First-principles data

formula, symmetry, system, method, remark, result, measured
cubic Lu1 O6 P1 Sr2, Fm-3m, initial space group: Fm-3m, DFT-r2SCAN, -, static dielectric constant κ 19, -
Ga2NP, R3m, +1.5% biaxial strain in the (0001) plane, DFT (LDA), -, average volume per atom 16 Å³/atom, -
orthorhombic B4 Ir4 La1 Lu1 N2, Cmmm, -, PET-MAD-S 1.6 (machine-learned potential), doubtful: the cell and its end members may not have kept one structure, "E_mix (ref. LaIr2B2N and LuIr2B2N, both I4/mmm) 3.853 meV per atom", -
rhombohedral Na2 O6 Te1 Ti1, R-3, -, CAM-B3LYP+SOC, -, computed band gap Eg 6.9 eV, -
trigonal Ba3 O1 S2, P-3m1, "uniaxially strained by +2.4% along [1-100], zero transverse strain", DFT-PBEsol, -, computed lowest direct band-gap energy E_dir 2.069 eV, -
orthorhombic intermetallic HfCoZn, Cmcm, uniaxial [100] strain of -0.75%, DFT-r2SCAN, -, lowest Γ-point phonon frequency excluding acoustic modes (imaginary reported as negative) 122.4 cm^-1, -
CdScInO4, Imma, -, DFT-PBEsol, -, formation enthalpy -2.2 eV atom⁻¹, -
trigonal ordered Pb2GeSe0.5Te2.5, P3m1, lattice parameters set to Pb4Sn2SeTe5 values, TASK, -, computed band gap Eg 1.3 eV, -
monoclinic CoSn2I6 (cobalt tin iodide), C2/m, -, rVV10, -, formation enthalpy -0.7 eV atom⁻¹, -
Rb2NaAsBr2Cl4, I4/mmm, -, r2SCAN+rVV10, -, formation enthalpy -1.7 eV atom⁻¹, -
ScNi2Al, P4/mmm, -, DFT-PBEsol, -, elastic-constant Debye temperature TD 397.6 K, -
RbMgAgTe2, I-4m2, -, DFT-PBEsol, without LO-TO splitting, highest Γ-point phonon frequency 255 cm^-1, -
PbLaZnNbO6, R3, -, DFT-HSE06, -, computed lowest direct band-gap energy E_dir 4.494 eV; harmonic mean of the directional hole effective masses 1.880 m₀; VRH shear modulus G 44.96 GPa; VRH Young's modulus 118.1 GPa; isotropic Poisson ratio (VRH) 0.314; isotropic aggregate VP 4.675 km/s, -
triclinic ordered MgSb0.25As1.75, P1, -, DFT-PBEsol, -, computed band gap Eg 0.9 eV, -
orthorhombic Sc2HfO4 (scandium hafnium oxide), Cmmm, -, DFT-r2SCAN, -, average volume per atom 12 Å³/atom, -
cubic Mg3SnO (magnesium tin oxide), Pm-3m, -, B1WC, -, average volume per atom 16 Å³/atom, -
hexagonal Hf4ZnAlC2 (hafnium zinc aluminum carbide), P-6m2, -, DFT-HSE06, doubtful: it includes the strain energy of another functional's geometry, formation enthalpy -0.7 eV atom⁻¹, -
MgTa2O6, Imm2, -, DFT-PBEsol, -, computed band gap Eg 3.0 eV, "MgTa2O6 (P42/mnm): optical gap 4.28 eV (at an unstated temperature, from the absorption edge in transmission, on a single crystal)"
orthorhombic BaTi2N3 (barium titanium nitride), Immm, -, DFT-PBEsol, -, compression modulus 175 GPa, -
rhombohedral MgHg6Te7 (magnesium mercury telluride), R3m, -, DFT-r2SCAN, -, average volume per atom 35 Å³/atom, -
orthorhombic ordered Sc0.25Ga0.5Al0.25N, Cmmm, "biaxial ε∥ = +2%, (010) plane", DFT-HSE06, -, computed lowest direct band-gap energy E_dir 1.657 eV; E(ε) − E(0) 8.260 meV per atom; direction-averaged in-plane stress σip (positive for tension) 6.662 GPa, -
TeSe2, R-3m, +2% biaxial strain in the (0001) plane, r2SCAN+D3(BJ), -, average volume per atom 29 Å³/atom, -
tetragonal H1 I2 K1, I4/mcm, "+3% equibiaxial strain in (001), other strain components zero", DD-r2SCANH, -, computed lowest direct band-gap energy E_dir 5.977 eV, -
tetragonal SrMgO2 (strontium magnesium oxide), P4/nmm, -, MACE-MPA-0+D3(BJ) (machine-learned potential), -, lowest Γ-point phonon frequency excluding acoustic modes (imaginary reported as negative) 62.09 cm^-1, -